Simulation summary

Calculations on NaAg3O2 in Ibam with r²SCAN yield an average volume per atom of 15.8 Å³/atom. In experiments on it, the volume is 16.00 Å³/atom (diffraction).
With r²SCAN+rVV10, we obtain for CdLaAsO in P4/nmm, #129 an average volume per atom of 20.4 Å³/atom.
Calculations on Y2CaNS2 in P-3m1, #164 with r²SCAN yield an average volume per atom of 19.1 Å³/atom.
With r²SCAN, we obtain for Sc3N2 in C2/m, #12 an average volume per atom of 14.0 Å³/atom.
Calculations on Ac2CI2 in R-3m, #166 (non-spin-polarized) with r²SCAN+rVV10 yield an average volume per atom of 34.7 Å³/atom.
Calculations on Hf4TaN4 in I4/m with DFT-LDA yield an average volume per atom of 12.0 Å³/atom.
Calculations on CuAlSnSe4 in I-4 with HSE yield an average volume per atom of 25.4 Å³/atom.
With r²SCAN+rVV10, we obtain for ordered Ba0.5Ca0.5Te2 in P4/nbm, #125 an average volume per atom of 34.6 Å³/atom.
With r²SCAN, we obtain for Li3Pd in Fm-3m an average volume per atom of 14.5 Å³/atom. Experimentally, it has a volume of 14.80 Å³/atom (diffraction).
With r²SCAN+rVV10, we obtain for Sb(N3)3 in R-3 an average volume per atom of 14.0 Å³/atom.
With r²SCAN, we obtain for Ti3O in Cmmm (no spin) an average volume per atom of 13.3 Å³/atom. Experimentally, Ti3O (P-31c) has a volume of 13.72 Å³/atom (diffraction).
With r²SCANh, we obtain for Cu4Al4TeO32S7 in Cm, #8 an average volume per atom of 12.8 Å³/atom.
Calculations on Hg5Tl7 in C2/m with r²SCAN+rVV10 yield an average volume per atom of 27.3 Å³/atom.
With r²SCAN+rVV10, we obtain for GaNaP in C2/m, #12 an average volume per atom of 21.1 Å³/atom.
With r²SCAN, we obtain for Al3AgLu2 in R-3m, #166 an average volume per atom of 19.3 Å³/atom.
Calculations on IrFe8 in R-3, #148 with r²SCAN yield an average volume per atom of 12.1 Å³/atom.
With r²SCAN, we obtain for PrNiSb in P63/mmc an average volume per atom of 23.1 Å³/atom.
Calculations on Ru4MnHf5 in P4/mmm, #123 with r²SCAN yield an average volume per atom of 16.6 Å³/atom.
With r²SCAN, we obtain for V5Te8 in C2/m, #12 an average volume per atom of 25.4 Å³/atom.
Calculations on Ga4Co2Mn in R-3m, #166 with r²SCAN yield an average volume per atom of 13.3 Å³/atom.
With r²SCAN, we obtain for TaTi2Si2 in P4/mbm, #127 an average volume per atom of 15.2 Å³/atom.
With r²SCAN, we obtain for AsTeS2 in P1, #1 an average volume per atom of 32.5 Å³/atom.
With r²SCAN+rVV10, we obtain for BiAlCa in P4/nmm, #129 an average volume per atom of 27.4 Å³/atom.
Calculations on ZnAuZr2 in Pmmn, #59 with r²SCAN yield an average volume per atom of 19.3 Å³/atom.